{"compound": "Be₄Mg₃ON₄", "space_group": "R-3m, rhombohedral", "method": "G0W0 from r2SCAN", "calculated smallest direct gap from G0W0 with spin-orbit coupling [eV]": 6.67, "calculated G₀W₀+SOC gap difference Eg(direct) − Eg(fundamental) [eV]": 0.35}
{"compound": "RuSr₃Sb₃", "space_group": "Cmce, orthorhombic", "method": "DFT-r2SCAN", "ΔEf [eV atom⁻¹]": -0.8}
{"compound": "Co₄CrTi₃Si₄", "space_group": "P-62m, hexagonal", "method": "DFT-r2SCAN", "remark": "the magnetic order is undecided", "largest atom-resolved magnetic moment [μB]": 2.75, "μ0M [T]": 0.11, "magnitude of the spin polarisation of the Fermi-level density of states [%]": 12, "ferromagnetic stabilization energy relative to the lowest competing magnetic order [meV per magnetic atom]": -26}
{"compound": "RuFeSi", "space_group": "P-62m, hexagonal", "method": "DFT-r2SCAN", "largest atom-resolved magnetic moment [μB]": 3.02, "μ0M [T]": 1.05, "magnitude of the spin polarisation of the Fermi-level density of states [%]": 24, "ferromagnetic stabilization energy relative to the lowest competing magnetic order [meV per magnetic atom]": 97}
{"compound": "ZrFe₂Ag₂O₅", "space_group": "P1, triclinic", "method": "r2SCAN+U", "net magnetic moment μ [μB/atom]": 0.0}
{"compound": "Be4Al4C5", "space_group": "P-3m1", "method": "DFT-HSE06", "calculated minimum direct energy gap [eV]": 2.74}
{"compound": "GaNb₆Ca", "space_group": "P4/nmm, tetragonal", "method": "DFT-r2SCAN", "cell volume per atom [Å^3/atom]": 19}
{"compound": "GaMn₄V₃", "space_group": "P4/mmm, tetragonal", "system": "double counting: fixed, kelvin: 600", "method": "PBEsol+DMFT at 600 K with a fixed double counting, paramagnetic", "paramagnetic DMFT band gap [eV]": 0.0, "m*/m_DFT from DMFT": 1.80, "DMFT Sommerfeld coefficient per mole of formula units [mJ/(mol K²)]": 40.8, "largest long-time local moment (z component, paramagnetic DMFT) [μB]": 0.80, "largest equal-time local moment ⟨m_z²⟩^(1/2) from dynamical mean-field theory (DMFT) [μB]": 2.20}
{"compound": "RbFe3O5", "space_group": "Fm-3", "method": "r2SCAN+U", "cell volume per atom [Å^3/atom]": 17}
{"compound": "Hf₃InN₅", "space_group": "Cm, monoclinic", "method": "DFT-r2SCAN", "net magnetic moment μ [μB/atom]": 0.0}
{"compound": "La2Re3O9", "space_group": "P-3c1", "system": "transition: Néel", "method": "HSE06 fit to orders, Monte Carlo", "Néel point from a fit to magnetic orders with the HSE06 hybrid functional [K]": 1024}
{"compound": "MoGd₂O₅", "space_group": "P6₃/mmc, hexagonal", "method": "DFT-r2SCAN", "calculated E_gap [eV]": 1.7}
{"compound": "AlFe₃", "space_group": "Pm-3n, cubic", "method": "revTPSS", "ΔEf [eV atom⁻¹]": -0.1, "experiment": "AlFe3 (Fm-3m): formation enthalpy = -78 kJ/mol (assessed experimental data)"}
{"compound": "CaMnFeThO6", "space_group": "P21", "method": "DFT-r2SCAN", "calculated minimum direct energy gap [eV]": 0.54}
{"compound": "Cu4PdAl5O10", "space_group": "C2/m", "method": "DFT-r2SCAN", "remark": "the magnetic order is undecided", "net magnetic moment μ [μB/atom]": 0.0}
{"compound": "In₂CdGeAs₄", "space_group": "I-42m, tetragonal", "method": "DFT-HSE06", "calculated minimum direct energy gap [eV]": 0.47}